Simulation summary

In the lab, Ga2TeSe2 (I41md) shows a volume of 28.26 Å³/atom (diffraction).
Task: estimate the SevenNet-l3i5+D3(BJ) (machine-learned potential) result for Ga2TeSe2 (space group P1).
Answer: volume per atom 27 Å³ per atom

Task: estimate the PBEsol result for MgHf4N5 (space group I4/m) (+1.5% [001] uniaxial strain).
Answer: density of states N(E) averaged over approximately EF ± 0.2 eV 0.211 states/eV per atom, E_strain 4.122 meV atom⁻¹ and uniaxial stress (+ tensile, − compressive) 7.848 GPa

Q: What does HSE06 give for Nb7Ir (space group R-3m) (remark: doubtful: it includes the strain energy of another functional's geometry)?
A: The ΔHf is -0.3 eV per atom.

Task: estimate the HSE06 result for PtCu3Al (space group Imm2) (+3.38% [001]/[100] shear strain).
Answer: density of states N(E) averaged over approximately EF ± 0.2 eV 0.252 states/eV per atom, E_strain 1.982 meV atom⁻¹ and shearing stress 1.456 GPa

Experimentally, MnRhCoGe (F-43m) has a saturation moment per atom of 1.225 μB (LiMgPdSn-type (Y-type) cubic Heusler, 5 K, vibrating sample magnetometry up to 50 kOe).
Task: estimate the PBEsol result for MnRhCoGe (space group F-43m).
Answer: magnetic moment 1.3 μB/atom

Task: estimate the r2SCAN result for KLiNb2S6 (space group R3) (+1% biaxial strain in the (10-10) plane) (remark: doubtful).
Answer: electron band mass 1.23 m0

As measured, unstrained C7H6ClN3O4S2 (P1) has a volume of 11.34 Å³/atom (130 K, diffraction).
Task: estimate the HSE06+D3 result for chlorothiazide (C7H6ClN3O4S2) (space group P1) (ε_biax = +1.5% in the (001) plane).
Answer: volume per atom 12 Å³ per atom

Task: estimate the r2SCAN+rVV10 result for Zr4C2PSe (space group P-6m2).
Answer: density of states N(E) averaged over approximately EF ± 0.2 eV 0.357 states/eV per atom

Task: estimate the PBEsol result for Fe3Co4Si (space group I4/mmm).
Answer: density of states N(E) averaged over approximately EF ± 0.4 eV 0.885 states/eV per atom, spin polarisation of the electronic states near the Fermi level -52.77 %, largest atomic spin magnetic moment 2.687 μB and energy relative to the P4/mmm ordering 14.47 meV atom⁻¹

Q: What does LDA give for BaMgLaTaO6 (space group F-43m)?
A: The computed band gap Eg is 3.3 eV.

Q: What does PBEsol give for titanite-type CaGe2O5 (space group C2/c) (+5.4% [100]/[010] shear strain)?
A: The electron band mass is 0.34 m0.

Task: estimate the MACE-MPA-0 (machine-learned potential) result for WPt5 (space group P4/mmm).
Answer: GH 71.84 GPa, polycrystalline Young's modulus (Hill) 197.4 GPa, elastic modulus C11 384.2 GPa, elastic modulus C12 189.4 GPa, elastic modulus C13 215.8 GPa and elastic modulus C33 338.4 GPa

Q: What does PBEsol give for Ti4Mn3Rh (space group P4/mmm)?
A: The density of states N(E) averaged over approximately EF ± 0.2 eV is 0.827 states/eV per atom.

Q: What does r2SCAN give for MnSe (space group P63/mmc) (remark: not the ground state; doubtful: it relaxed to a cell whose proportions differ from the given one's by over 8%)?
A: The GH is 29.77 GPa, the polycrystalline Young's modulus (Hill) is 78.66 GPa, the elastic modulus C11 is 115.6 GPa, the elastic modulus C12 is 55.57 GPa, the elastic modulus C13 is 44.71 GPa and the elastic modulus C33 is 138.8 GPa.

Q: What does HSE06+D3 give for Sb2STe2 (space group P2/m) (+1% [010] uniaxial strain)?
A: The longest Sb–X distance (X = first-shell neighbor) is 3.219 Å and the mean ε_trans is -0.322 %.

Q: What does AM05+SOC give for SnGeSSe (space group Pmmn)?
A: The volume per atom is 23 Å³ per atom.

Task: estimate the PBEsol result for Cd3Se2Te (space group P31m).
Answer: ΔHf -0.5 eV per atom

Q: What does WC give for Cs2Cu2HfSe4 (space group P1) (remark: doubtful: it includes the strain energy of another functional's geometry)?
A: The total energy with respect to the C222 configuration with 100% unlike-atom pairs is 111.4 meV atom⁻¹.

Q: What does HSE06 give for Sc5AgAu4 (space group P4/mmm)?
A: The computed band gap Eg is 0.0 eV.

Task: estimate the mBEEF result for C8H24N6NiO4 (space group P-1).
Answer: magnetic moment 0.0 μB/atom

Q: What does HSE06 give for HfZrN2O (space group I4mm)?
A: The volume per atom is 17 Å³ per atom.

Task: estimate the r2SCAN result for Cd5SSeTe3 (space group R3m).
Answer: hole effective mass (harmonic mean over directions) 0.231 m0

Q: What does optB88-vdW give for Zr5Sb (space group Cmmm)?
A: The density of states N(E) averaged over approximately EF ± 0.2 eV is 1.160 states/eV per atom.

Q: What does PBEsol give for Pb3ZnSe4 (space group R-3m)?
A: The computed band gap Eg is 0.0 eV.

Q: What does PBEsol give for SrW2Se6 (space group C2/m)?
A: The onset energy of strong light absorption (abs. coeff. 10/μm) is 0.733 eV, the R(589 nm) is 33.10 %, the real part of the complex refractive index at 589 nm is 2.974, the 589 nm extinction coefficient is 1.410, the real part of the complex refractive index at 193 nm is 1.681 and the 193 nm extinction coefficient is 1.734.

Q: What does PBEsol give for Sb7O5F11 (space group C2) (pressurized to 5 GPa) (remark: doubtful)?
A: The electron band mass is 1.18 m0.

Q: What does rVV10 give for Ga7AlS8 (space group P3m1) (remark: without LO-TO splitting)?
A: The highest optical phonon frequency at Γ is 436 cm-1.

Task: estimate the HSE06 result for Sr4CaCu (space group P4/mmm).
Answer: ΔHf 0.0 eV per atom

Q: What does vdW-DF-cx give for Mg4SSe3 (space group Amm2) (ε_biax = +3.6% in the (001) plane)?
A: The hole effective mass (harmonic mean over directions) is 0.576 m0.

Q: What does HSE06 give for HfZrCo2B6 (space group C2/m)?
A: The computed band gap Eg is 0.0 eV.

Q: What does r2SCAN give for Hg3ZnS2Te2 (space group P3m1) (ε_biax = -2.4% in the (0001) plane)?
A: The volume per atom is 28 Å³ per atom.

Q: What does PBEsol give for Sr2Fe2OSe2F2 (space group I4/mmm) (↑↓↑↓ spin stacking of (101) planes)?
A: The volume per atom is 16 Å³ per atom.